First-principles data

Co₂Pt₂GeSi₃ (#6) by DFT-r2SCAN -> DOS near EF (about ±0.2 eV) 0.155 states/eV per atom
cadmium sulfide (#187) by DFT (LDA) -> calculated energy gap 0.0 eV; vs expt.: CdS (greenockite, P63mc): band gap 2.4 eV
magnesium gallium antimonide (Mg₄GaSb) (#166) by PET-MAD-S 1.6 (machine-learned potential) -> softest optical mode frequency at q = 0 (negative if unstable) 73.10 cm-1
intermetallic SrAl₄ (#139), +1.6% equibiaxial strain in (100), other strain components zero by DFT-PBEsol -> softest optical mode frequency at q = 0 (negative if unstable) 62.76 cm-1
Zn4SeTe3 (P3m1) by DFT-PBE -> CBM effective mass 0.11 m_0
CuAu-ordered InGaP2 (P-4m2) by DFT-PBE -> CBM effective mass 0.06 m_0; vs expt.: InGaP2 (alloy, F-43m): electron mass 0.092 m_e (film, optically detected cyclotron resonance)
wurtzite AlN (P63mc), -1.6% uniaxial strain along [0001] by DFT-PBE -> hole eff. mass (directional harmonic avg.) 0.669 m_0, elastic strain energy 2.821 meV/atom, uniaxial tensile stress (negative in compression) -4.819 GPa
platinum cobalt vanadium silicide (Pt₂CoVSi₄) (#6) by PET-OMat-S (machine-learned potential) -> compression modulus 166 GPa